First-principles data

Within HSE06@PBE, ordered Cd$_{0.5}$Zn$_{0.5}$S in R3m, No. 160 (-2.4% uniaxial strain parallel to [0001]) is found to have a calculated E$_{gap}$ of 2.39 eV. elpasolite Rb$_2$KInF$_6$ was studied in r2SCAN meta-GGA, where its CBM effective mass equals 0.56 mₑ. Within RPBE, Ni$_3$Cu$_3$Sn$_2$ in Pmm2, No. 25 (+1.2% uniaxial strain parallel to [001]) is found to have a density of states within about 0.2 eV of the Fermi energy of 0.570 states/eV per atom. Within PBE+U, Li$_4$Mn$_5$Ni$_3$O$_{16}$ in Cm, No. 8 is found to have an E$_f$ of -1.79 eV atom⁻¹. Within AM05, rock-salt vanadium nitride in Fm$\bar{3}$m, No. 225 is found to have a density of states within about 0.2 eV of the Fermi energy of 0.827 states/eV per atom. thiospinel CuV$_2$S$_4$ (6 GPa) was studied in vdW-DF-cx, where its net spin moment equals 0.00 μB per atom. Within DFT (PBEsol), 19H-silicon carbide in P3m1, No. 156 (+0.75% equibiaxial strain in (11$\bar{2}$0)) is found to have a CBM effective mass of 0.41 mₑ. As measured, unstrained SiC (phase not stated) has an electron mass of 0.6 m_e (mean value). t-selenium (+2% uniaxial strain parallel to [0001]) was studied in PBE+D3(BJ) (remark: doubtful: the gap is so narrow that the bands may be inverted), where its CBM effective mass equals 0.06 mₑ. Within HSEsol, ordered MnS$_{0.5}$Te$_{0.5}$ in P3m1, No. 156 (remark: not the ground state) is found to have a net spin moment of 2.50 μB per atom. TaCo2 in Fd-3m was studied in DFT (PBEsol), where its crystal density equals 13.54 g cm⁻³, its mean NN distance equals 2.484 Å, its lattice parameter along the a axis equals 6.643 Å and its mean distance between the tantalum site and the 16 closest atoms equals 2.785 Å. As measured, it has a = 6.72 Å (β, C15 Cu2Mg type, high-temperature phase). As measured, TaCo2 (α, MgZn2 type, P63/mmc) has a density of 12.73 g/cm³ (X-ray density, X-ray diffraction). YPb$_3$ in Pm$\bar{3}$m, No. 221 was studied in optB88-vdW, where its volume per atom equals 30.1 Å³/atom. Experiment gives it a volume of 28.05 Å³/atom (diffraction). Within GW (G0W0 from PBE), Ga$_2$AlP$_3$ in I$\bar{4}$m2, No. 119 (+1.5% equibiaxial strain in (001)) is found to have a calculated minimum direct band gap of 2.216 eV. Cu$_2$TlSe$_2$O$_{10}$ in C2/m, No. 12 (+3% equibiaxial strain in (001)) was studied in SevenNet-0 (machine-learned potential) (remark: doubtful: it relaxed to a cell whose proportions differ from the given one's by over 8%), where its strain energy equals 2.998 meV atom⁻¹ and its average in-plane normal stress (+ tensile, − compressive) equals 0.925 GPa. Within PET-OMat-S (machine-learned potential), Ba$_2$TiSnO$_6$ in Amm2, No. 38 (+1.6% uniaxial strain parallel to [100]) is found to have a volume per atom of 14.3 Å³/atom. In$_5$Al$_3$P$_7$As in Cm, No. 8 (-1.5% equibiaxial strain in (001)) was studied in PET-OMAD-S (machine-learned potential), where its volume per atom equals 23.4 Å³/atom. Within rSCAN, bismuth antimonide in Pm$\bar{3}$m, No. 221 is found to have a calculated E$_{gap}$ of 0.00 eV. Within WC, HfSeO$_5$ in Pnma, No. 62 is found to have a CBM effective mass of 0.74 mₑ. Within DFT (PBEsol), FePt$_2$Ni in P4/mmm, No. 123 is found to have a net spin moment of 1.18 μB per atom. Within DFT (PBE), a two-dimensional (2D) nanosheet of GeAsSe (uniaxial strain of +2% in the sheet plane, transverse to the shortest primitive vector) is found to have an ionization energy of 5.66 eV. Within r²SCAN+D3(BJ), Mg$_2$PI in R3m, No. 160 (remark: doubtful) is found to have a directional harmonic mean hole mass ⟨1/m$_h$*⟩⁻¹ of 0.505 mₑ. CuPt-ordered GaP$_{0.5}$As$_{0.5}$ (+1.5% uniaxial strain parallel to [0001]) was studied in DFT (PBE) (remark: without LO-TO splitting), where its highest Γ-point phonon frequency equals 328 1/cm. CoW in Pmma, No. 51 was studied in DFT (PBE) (remark: doubtful: it includes the strain energy of another functional's geometry), where its E$_f$ equals 0.06 eV atom⁻¹. Within SevenNet-0 (machine-learned potential), Zr$_6$C$_5$N in P$\bar{3}$m1, No. 164 is found to have a C44 of 155.6 GPa, a VRH Poisson's ratio of 0.254, an aggregate compressional wave velocity V$_P$ of 7.983 km/s, an aggregate shear-wave velocity V$_S$ of 4.585 km/s and a Θ$_D$ (elastic) of 644.2 K. Within PET-OMat-S (machine-learned potential), Na$_2$ZnBr$_4$ in Pnma, No. 62 (-2.25% equibiaxial strain in (001)) is found to have a strain energy of 2.195 meV atom⁻¹ and an average in-plane normal stress (+ tensile, − compressive) of -0.514 GPa. Within PBE+D3(BJ), Al$_3$PAs$_2$ in P3m1, No. 156 (+0.5% equibiaxial strain in (0001)) is found to have a strain energy of 0.587 meV atom⁻¹ and an average in-plane normal stress (+ tensile, − compressive) of 0.848 GPa. Within MS2, antifluorite lithium sulfide in Fm$\bar{3}$m, No. 225 is found to have a volume per atom of 15.2 Å³/atom. As measured, it has a volume of 15.62 Å³/atom (diffraction). A two-dimensional (2D) nanosheet of tantalum disulfide (in-plane strain: +2%, biaxial) was studied in DFT (PBE), where its density of states within about 0.2 eV of the Fermi energy equals 0.801 states/eV per atom, its strain energy equals 12.21 meV atom⁻¹ and its avg. in-plane σ$_{2D}$ (tension > 0) equals 2.903 N/m. A two-dimensional (2D) nanosheet of BiSbSe$_3$ was studied in WC, where its calculated E$_{gap}$ equals 0.60 eV. Within DFT (PBEsol), Sc$_2$Pt$_8$GaSb in R3m, No. 160 (6 GPa) is found to have a density of states within about 0.4 eV of the Fermi energy of 0.456 states/eV per atom. NiAs-type titanium monotelluride was studied in DFT (PBE), where its density of states within about 0.2 eV of the Fermi energy equals 0.787 states/eV per atom. Cu$_2$ScAlO$_4$ in P$\bar{3}$m1, No. 164 was studied in DFT (PBEsol), where its CBM effective mass equals 0.61 mₑ. NbW$_2$MoSe$_8$ in Pmm2, No. 25 was studied in DFT (PBE) (remark: doubtful: the average over energy may be far from the value at the Fermi level itself, and can even change the other way), where its density of states within about 0.4 eV of the Fermi energy equals 0.267 states/eV per atom.